Task: estimate the GGA-PBEsol result for In<sub>4</sub>LaCa [Imm2] (-1% uniaxial strain parallel to [100]).
Answer: V/N 26.8 A^3/atom

Q: What does HSEsol give for GaZn<sub>2</sub>YMg [I-4m2]?
A: The calculated electronic band gap is 0.00 eV.

Q: What does HSE give for InLi<sub>2</sub>AsS<sub>4</sub> [I-42m]?
A: The calculated electronic band gap is 1.58 eV.

Q: What does HSE12 give for hcp Ni [P6<sub>3</sub>/mmc]?
A: The calculated electronic band gap is 0.00 eV.
When Ni (Fm-3m) is measured, the band gap is 0 eV (a metal, no gap).

Q: What does r²SCAN give for Al<sub>3</sub>CuRu<sub>2</sub>W<sub>2</sub> [P4mm]?
A: The ρ<sub>calc</sub> is 10.24 g/cm3, the mean NN distance is 2.645 Å, the a-axis length is 3.848 Å, the c-axis length is 7.824 Å and the average nearest-neighbor distance at the 12-coordinate Ru site is 2.685 Å.

Q: What does HSE give for AlPtSc [P-62m]?
A: The formation energy from the elements is -1.27 eV atom⁻¹.

Q: What does PET-MAD-S 1.6 (machine-learned potential) give for AlWSe<sub>4</sub> [C2/m] (remark: without LO-TO splitting)?
A: The highest-frequency Γ mode without LO–TO splitting is 357 cm-1.

Task: estimate the GGA-PBEsol result for La4Mg3Ga [R-3m] (+3% uniaxial strain along [1-100], other dimensions held).
Answer: lowest zone-centre optic mode frequency (negative when imaginary) 60.24 cm-1

Q: What does PBEsol+DMFT give for ScWV4 [F-43m]?
A: The max. long-lived d moment (PM state) is 0.360 μ_B, the instantaneous d-shell moment (maximum over sites) is 1.914 μ_B and the mass enhancement m*/m is 1.234.

Task: estimate the optB88-vdW result for Cd2Sn2S3Se [R3m] (remark: without LO-TO splitting).
Answer: highest-frequency Γ mode without LO–TO splitting 229 cm-1

Q: What does MACE-MPA-0 (machine-learned potential) give for Al<sub>6</sub>Cu<sub>2</sub>YLa [Amm2]?
A: The lowest zone-centre optic mode frequency (negative when imaginary) is 94.68 cm-1.

Q: What does PBEsol0 give for Bi<sub>2</sub>AgCuO<sub>4</sub> [C2/m]?
A: The Voigt–Reuss–Hill shear modulus is 20.12 GPa, the E<sub>Hill</sub> is 53.86 GPa, the highest Γ-point phonon frequency of the simulation cell is 669.9 cm-1, the ΔH<sub>mix</sub> relative to CuBiO<sub>2</sub> (C2/m) and AgBiO<sub>2</sub> (C2/m) is -2.558 meV per atom, the Poisson's ratio ν<sub>H</sub> in the Hill approximation is 0.338 and the isotropic aggregate V<sub>P</sub> is 3.221 km s⁻¹.

Task: estimate the SCAN result for InHfN<sub>2</sub> [P4/mmm] (remark: doubtful: it includes the strain energy of another functional's geometry).
Answer: ΔH<sub>mix</sub> relative to HfN (Fm-3m) and InN (Fm-3m) 207.8 meV per atom

Task: estimate the r²SCAN result for AgNa<sub>3</sub>Br<sub>3</sub>I [Cm].
Answer: ρ<sub>calc</sub> 3.171 g/cm3, mean NN distance 2.777 Å, a-axis length 9.464 Å, cell length b 9.370 Å, c-axis length 7.887 Å and β angle of the conventional unit cell 125.5 degrees

Q: What does rVV10 give for BiSBr [P2<sub>1</sub>/m] (+1.6% equibiaxial strain in (100))?
A: The strain energy E<sub>s</sub> is 1.799 meV per atom and the average in-plane normal stress (+ tensile, − compressive) is 0.573 GPa.

Task: estimate the GGA-PBEsol result for Al<sub>2</sub>In<sub>5</sub>As<sub>5</sub>Sb<sub>2</sub> [R3m] (remark: without LO-TO splitting).
Answer: highest-frequency Γ mode without LO–TO splitting 354 cm-1